First-principles data

aluminum selenide [Cc] | r2SCAN | ΔH<sub>f</sub> -1.01 eV atom⁻¹ [experiment: formation enthalpy -1.18 eV/atom (298 K, thermochemical tables)]
Zr<sub>2</sub>TiC<sub>2</sub> [C2/m] | r2SCAN | ΔH<sub>f</sub> -0.83 eV atom⁻¹
Fe<sub>4</sub>Co<sub>8</sub>GaSi<sub>3</sub> [R-3m] | r2SCAN | atomic volume 11.1 Å^3/atom
strontium bismuth niobate [I4/mmm], (310)-oriented surface | r2SCAN | surface energy σ 0.94 J m⁻²
LiSbO3 [Pnna] | HSE06 | calculated band gap E<sub>g</sub> 4.38 eV
Ca2PtIn8 [P4/mmm] | r2SCAN | ΔH<sub>f</sub> -0.47 eV atom⁻¹
Sc<sub>2</sub>Pt<sub>3</sub>Al<sub>5</sub> [Cmc2<sub>1</sub>] | r2SCAN | intrinsic coherence length ξ<sub>0</sub> from r²SCAN 1152 nm | London magnetic penetration depth of the defect-free crystal from r2SCAN 65 nm | λ × mean-squared phonon energy 177 meV² | ω<sub>log</sub> (r2SCAN) 13.4 meV
Ca2GaGeN [P21/m], (001) surface | r2SCAN | E<sub>vac</sub> − E<sub>VBM</sub> 2.49 eV
calcium metagermanate wollastonite | HSE06 | calculated band gap E<sub>g</sub> 5.37 eV
TaW<sub>7</sub> [Im-3m], (310)-oriented surface | r2SCAN | surface energy σ 4.01 J m⁻²
Sc<sub>2</sub>In<sub>3</sub> [P4/m] | G0W0 from r2SCAN | τ<sub>e</sub> at 2 eV (G₀W₀) 4.4 fs | electron IMFP at 2 eV (G0W0) 0.9 nm | electron IMFP at 5 eV (G0W0) 0.5 nm | τ<sub>h</sub> at 2 eV (G₀W₀) 4.3 fs | inelastic mean free path (IMFP) of 2 eV holes from G₀W₀ 2.5 nm
SmAuAs<sub>2</sub> [Pnma] | r2SCAN | shear modulus G 41 GPa | Young's modulus 104 GPa
CuNiMnO<sub>4</sub> [Imma] | r2SCAN+U | ΔH<sub>f</sub> -1.36 eV atom⁻¹
α-boron suboxide, temperature: 300 | r2SCAN | lattice thermal conductivity along the c axis at 300 K (BTE, r2SCAN) 199.71 W/m-K
NdTiTaO<sub>6</sub> [Pna2<sub>1</sub>] | r2SCANh | atomic volume 12.2 Å^3/atom
Ti<sub>5</sub>CN<sub>4</sub> [C2/m], (31-2)-oriented surface | r2SCAN | vacuum work function 2.97 eV
Ag<sub>4</sub>CdGe<sub>2</sub>S<sub>7</sub> [Cc] | r2SCAN+rVV10, harmonic | single-axis r.m.s. atomic displacement √⟨u²⟩ of Ge at T = 298 K (r2SCAN with van der Waals correction) 0.119 Å
lead hexathiohypodiphosphate [P2<sub>1</sub>/c] | perturbation theory (r2SCAN) | electronic dielectric constant supplied to AMSET 7.2
HfAl [P4/mmm], (101)-oriented surface | r2SCAN | vacuum work function 4.21 eV
TaMn [Pm-3m], (110)-oriented surface, no spin | r2SCAN | vacuum work function 4.73 eV
Zn<sub>2</sub>InPN<sub>4</sub> [Pmn2<sub>1</sub>] | r2SCAN+rVV10 | ρ 6.05 g/cm³ | energy relative to competing phases -25 meV atom⁻¹ | E<sub>coh</sub> 4.11 eV atom⁻¹
Ho<sub>2</sub>Cu<sub>4</sub>GaSi<sub>3</sub> [P4mm] | r2SCAN | atomic volume 15.7 Å^3/atom
CoOs<sub>3</sub> [Pm-3m] | r2SCAN | ΔH<sub>f</sub> 0.25 eV atom⁻¹
indium(I) sulfide [P-3m1] | r2SCAN+rVV10 | shear modulus G 17 GPa | Young's modulus 45 GPa
K2GeTe4 [P21/c], (210) surface | r2SCAN | surface energy σ 0.14 J m⁻²
TiMo7 [P4/mmm] | r2SCAN, from the optical spectrum | Drude plasma frequency 6.71 eV
Fe<sub>5</sub>Ga<sub>3</sub>Ge<sub>2</sub> [Cmcm] | r2SCAN | atomic volume 13.8 Å^3/atom
HfMoAl<sub>6</sub> [P4/mmm], (101)-oriented surface | r2SCAN | vacuum work function 4.25 eV
AgIn<sub>5</sub>Te<sub>8</sub> [P-42m] | r2SCAN+rVV10 | atomic volume 34.9 Å^3/atom
Ca<sub>2</sub>SeBr<sub>2</sub> [P-3m1] | r2SCAN+rVV10 | lattice thermal conductivity κ<sub>a</sub> at 300 K from r2SCAN BTE calculations 5.35 W/m-K | lattice thermal conductivity along the b axis at 300 K (BTE, r2SCAN) 5.35 W/m-K | lattice thermal conductivity along the c axis at 300 K (BTE, r2SCAN) 1.00 W/m-K | thermal-conductivity-weighted median phonon mean free path at 300 K from r2SCAN BTE calculations 31.5 nm | direction-averaged phonon thermal conductivity of the isotopically pure crystal at 300 K from the Boltzmann transport equation with r2SCAN 3.97 W/m-K | Γ<sub>4ph</sub>/Γ<sub>total</sub> of heat-carrying phonons at 300 K (r2SCAN, BTE) 8.6 %
aragonite-type lead carbonate | r2SCAN+rVV10 | calculated band gap E<sub>g</sub> 3.66 eV [experiment: band gap 4.4 eV]
Mg<sub>2</sub>GaAsN<sub>4</sub> [Pmn2<sub>1</sub>] | Boltzmann equation in the hybrid HSE06 | coherence (tunnelling) conductivity normalised to total κ<sub>L</sub> at 300 K (HSE06 + BTE) 0.37 % | ratio of largest to smallest principal lattice thermal conductivity at 300 K from the phonon Boltzmann equation at the HSE06 level 1.46 | κ<sub>L</sub> along the lowest-κ direction at 300 K (HSE06, BTE) 46.89 W/m-K | average phonon linewidth-to-frequency ratio at 300 K from the Boltzmann transport equation with HSE06 0.52 % | average lattice thermal conductivity at 300 K from the Boltzmann transport equation (HSE06) 61.09 W/m-K | κ<sub>l</sub>,avg (HSE06, T = 300 K, grain size 20 nm) 9.21 W/m-K